Calculated properties

At the PBEsol level, Y2Ga4AlInN8 in Amm2 shows a hole mass (harmonic mean over directions) of 2.278 m_e and a median energy of the optical transitions of 5.844 eV. According to AK13, WSe2 in P-6m2 (at 4 GPa) (remark: doubtful) has a hole mass (harmonic mean over directions) of 1.115 m_e. In experiments on WSe2 (single layer, P63/mmc), the hole mass is 0.54 m_e (monolayer, film, ARPES). According to BLYP, HfTi3O8 in #71 (uniaxial strain ∥ [100]: +1.6%) has a hole mass (harmonic mean over directions) of 2.177 m_e. At the r2SCAN+D3(BJ) level, borazine (BNH2) (0.5 GPa) shows a hole mass (harmonic mean over directions) of 5.367 m_e.